Computed values

| Crystal | Symmetry | System | Functional | Remark | Result | measured |
|---|---|---|---|---|---|---|
| C13H16Ru | P-1, no. 2 | at a pressure of 8 GPa | rev-vdW-DF2 | - | calculated E_g 3.04 eV | - |
| intermetallic Ir2Co7Ni | P3m1, no. 156 | at a pressure of 10 GPa | GGA-PBEsol | - | V/N 11.0 Å3/atom | - |
| SnCl2F | I4/mmm | at 2 GPa | r²SCAN | - | electron effective mass 0.28 mₑ | - |
| Sc2Ni4AlSi3 (scandium nickel aluminum silicide) | P-4m2, no. 115 | +3.38% shear deformation between [110] and [001] | WC | - | density of states N(E) averaged over approximately E_F ± 0.2 eV 0.576 states/eV per atom | - |
| SrNbSb2 | R-3m | - | MS2 | doubtful: it includes the strain energy of another functional's geometry | E_form -0.43 eV per atom | - |
| HfTi2VO8 (hafnium titanium vanadium oxide) | C222, no. 21 | +0.8% (100) biaxial strain | r²SCAN | - | calculated E_g 0.42 eV | - |
| intermetallic TaMnNiRh | I-4m2, no. 119 | - | HSE06 | doubtful: it relaxed to a cell whose proportions differ from the given one's by over 8% | total magnetic moment per atom 0.00 μ_B/atom | - |
| InRhCo2C (indium rhodium cobalt carbide) | P4/mmm, no. 123 | cell parameters taken from MgRhCo2C | PBEsol+SOC | - | total magnetic moment per atom 0.00 μ_B/atom | - |
| CrNb2AlC3 (chromium niobium aluminum carbide) | R3m, no. 160 | - | PET-OMat-S (machine-learned potential) | - | isotropic shear modulus μ (Hill approximation) 106.5 GPa; E_Hill 276.2 GPa; C11 399.0 GPa; C12 190.0 GPa; C13 137.9 GPa; C33 328.0 GPa | - |
| AgZn2GaS4 (silver zinc gallium sulfide) | Aem2, no. 39 | - | MACE-MPA-0 (machine-learned potential) | - | V/N 21.3 Å3/atom | - |
| InAl2 | I4/mmm | - | vdW-DF3-opt1 | - | V/N 20.1 Å3/atom | - |
| CaLaAuSSe2 | Cmcm | at 8 GPa | PET-OMat-S (machine-learned potential) | - | V/N 22.3 Å3/atom | - |
| PtAuSe2 (platinum gold selenide) | P2/m, no. 10 | - | HSE06 | - | density of states N(E) averaged over approximately E_F ± 0.2 eV 0.122 states/eV per atom | - |
| Mg2TaS3 (magnesium tantalum sulfide) | P-3m1, no. 164 | - | GGA-PBEsol | - | density of states N(E) averaged over approximately E_F ± 0.2 eV 0.260 states/eV per atom; isotropic shear modulus μ (Hill approximation) 56.79 GPa; E_Hill 144.9 GPa; C11 179.2 GPa; C12 59.96 GPa; C13 81.88 GPa | - |
| PbTiAs2O8 | P-3, no. 147 | - | GGA-PBEsol | - | V/N 13.5 Å3/atom | - |
| intermetallic Fe4IrPd3 | P4/mmm, no. 123 | - | r²SCAN | - | V/N 13.7 Å3/atom | - |
| wurtzite ZnS | P63mc, no. 186 | +2.4% shear deformation between [1-100] and [11-20] | HSE06 | - | electron effective mass 0.20 mₑ | unstrained ZnS (P63mc): electron mass 0.28 m_e (experimental value quoted from Madelung's 1992 compilation) |
| SiCl3 | R-3, no. 148 | -2.4% biaxial strain in (0001), no Poisson relaxation | r²SCAN+D3(BJ) | - | electron effective mass 1.33 mₑ | - |
| Na2MnSiSe4 | P-4, no. 81 | +1% (100) biaxial strain | MACE-MPA-0+D3(BJ) (machine-learned potential) | doubtful: the cells may differ in a second way, such as a distortion that only some of them made, so their differences needn't come from the stated change | V/N 23.7 Å3/atom | - |
| ZnGeAs2 | P-4m2, no. 115 | - | vdW-DF | - | V/N 25.6 Å3/atom | ZnGeAs2 (I-42d): volume 22.40 Å³/atom (diffraction) |
| CaAg2SnSe4 (calcium silver tin selenide) | I-42m, no. 121 | - | LDA | - | E_form -0.56 eV per atom | - |
| intermetallic Ti7Mo6 | R-3m, no. 166 | +1.5% (0001) biaxial strain | EAM (force field) | - | elastic strain energy 5.120 meV per atom; mean in-plane stress σ_∥ (positive = tensile) 2.985 GPa | - |
| LiAl2 | Fm-3m | - | r²SCAN | - | E_form 0.23 eV per atom | - |
| WMo4Si3 (tungsten molybdenum silicide) | I4/mcm, no. 140 | - | PET-MAD-S 1.6 (machine-learned potential) | - | lowest zone-center optical phonon frequency (negative if imaginary) 109.8 cm^-1 | - |